Simulation summary

Formula & Space group & Case & observed & Method & Remark & Result \\
\hline
AuCa2Sb & Fm-3m & - & - & PET-OMAD-S (machine-learned potential) & - & heat of formation -0.91 eV per atom \\
Mo2Ti3Mn & R-3m & - & - & r²SCAN+rVV10 & - & average volume per atom 15.1 Å3/atom \\
PbS2 & Pnnm & - & - & DFT-HSE06 & - & average volume per atom 28.3 Å3/atom \\
Ag2CdSe2SnTe2 & Fmm2 & - & - & r²SCAN+rVV10 & - & heat of formation -0.29 eV per atom \\
SrCa3S4 & P4/mmm & - & - & DFT (LDA) & without LO-TO splitting & highest optical phonon frequency at Γ 293 cm^-1 \\
AlW & P4/nmm & - & - & DFT (LDA) & without LO-TO splitting & highest optical phonon frequency at Γ 369 cm^-1 \\
Au3Zn & Pm-3m & - & Au3Zn (Cmce): volume = 16.26 Å³/atom (diffraction) & DFT-PBEsol & - & average volume per atom 16.3 Å3/atom \\
In2Pd3W & P4/mmm & - & - & DFT-HSE06 & - & heat of formation -0.30 eV per atom \\
Zr2SnS2Se4 & P3m1 & +2.4% uniaxial strain along [11-20] & - & MACE-MPA-0+D3(BJ) (machine-learned potential) & - & average volume per atom 24.4 Å3/atom \\
Bi2MgO6 & P-31m & - & - & DFT-PBEsol & - & Hill shear modulus 47.13 GPa; VRH-averaged elastic modulus E 122.8 GPa; elastic constant C11 214.2 GPa; elastic constant C12 114.4 GPa; elastic constant C13 62.01 GPa \\
C2N2TaTi3 & I4/mmm & - & - & DFT-PBEsol & - & lowest ω_opt(Γ) (< 0 if imaginary) 157.1 cm^-1; basal-plane resistivity due to electron-phonon scattering at 300 K 17.53 μΩ·cm; ρph(300 K) along c 17.36 μΩ·cm; electron-phonon coupling constant λ 0.587; electron MFP at 300 K 5.199 nm \\
In2AlBAs4 & Amm2 & at 1 GPa & - & DFT-PBEsol & - & average volume per atom 22.4 Å3/atom \\
As4Au2Ba3Zn2 & P-3m1 & +1.5% uniaxial deformation along [1-100] & - & DFT-HSE06 & - & calculated Eg^dir 0.165 eV; ΔE vs. the undeformed cell 1.978 meV per atom; uniaxial stress (+ tensile, − compressive) 1.491 GPa \\
AgNiScSn & F-43m & - & - & DFT-HSE06 & - & bulk modulus K 114 GPa \\
BaCd2Cs2Se4 & C2/m & +2.4% uniaxial deformation along [100] & - & DFT-r2SCAN & without LO-TO splitting & highest optical phonon frequency at Γ 192 cm^-1 \\
Pt2Pd3 & I4/mmm & +1.5% biaxial strain in the (110) plane, other dimensions held & - & r²SCAN-L & - & DOS within ~0.2 eV of EF 2.093 states/eV per atom; ΔE vs. the undeformed cell 7.897 meV per atom; average in-plane stress (σxx + σyy)/2 (tensile > 0) 5.543 GPa \\
F6KLaSr & P3 & - & - & EV93 & doubtful & direction-averaged hole mass mh (harmonic mean) 2.360 m_e \\
BaCd2S3 & Immm & - & - & N12 & - & average volume per atom 23.8 Å3/atom \\
YLuV2O8 & I-4 & - & - & DFT-PBEsol & - & lowest ω_opt(Γ) (< 0 if imaginary) 126.0 cm^-1; mean high-frequency relative permittivity 5.199; directionally averaged long-wavelength refractive index 2.280; extraordinary minus ordinary refractive index -0.111 \\
AlAu2CaGa & I-4m2 & same cell size and shape as CaZn2GaAl & - & PBEsol+D3(BJ) & - & DOS within ~0.2 eV of EF 0.432 states/eV per atom \\
NaScS2 & R3m & - & - & DFT-HSE06 & - & calculated Eg^dir 3.687 eV \\
FeSc5Se6 & P-31m & same cell size and shape as Sc5FeTe6 & - & PBEsol+SOC & - & DOS within ~0.4 eV of EF 0.923 states/eV per atom; largest local spin magnetic moment μ_spin 2.957 μ_B; largest absolute orbital contribution to an atom's magnetic moment 0.175 μ_B \\
BaCaSe2 & P6_3/mmc & - & - & SCAN & - & average volume per atom 30.7 Å3/atom \\
Fr3CsBr4I4 & Amm2 & - & - & DFT-HSE06 & - & heat of formation -1.21 eV per atom \\